Q: What does HSE06@PBE give for Rb₂PtC₂ [P-3m1, #164]?
A: The computed electronic band gap is 2.0 eV.

Q: What does DFT-HSE06 give for half-Heusler ScAuSn [F-43m, #216] ([001] axis strained uniaxially by +3%)?
A: The computed electronic band gap is 0.2 eV.

Q: What does HSE06@PBE give for ordered Ge₀.₂₅Si₀.₇₅ [Cm, #8] ([100] axis strained uniaxially by +1%)?
A: The computed electronic band gap is 1.1 eV.

Q: What does PBEsol+D3(BJ) give for ordered Cd₀.₅Zn₀.₅Te [R-3m, #166]?
A: The computed electronic band gap is 0.0 eV.

Task: estimate the DFT (LDA) result for chalcopyrite ZnGeAs₂ ([001] axis strained uniaxially by +1%) (remark: doubtful: the gap is so narrow that the bands may be crossed or inverted).
Answer: computed electronic band gap 0.1 eV
In the lab, unstrained ZnGeAs2 (I-42d) shows a band gap of 1.15 eV.

Task: estimate the HSE06@PBE result for Cs₂AlGaS₄ [C2, #5] (under biaxial strain of -2.4% in the (001) plane).
Answer: computed electronic band gap 4.4 eV

Task: estimate the AM05 result for SiMoN₂F₄ [Amm2, #38].
Answer: computed electronic band gap 2.4 eV

Q: What does DFT-r2SCAN give for D03 Cu₃Al [Fm-3m, #225] (fixed Ni₃Al cell)?
A: The computed electronic band gap is 0.0 eV.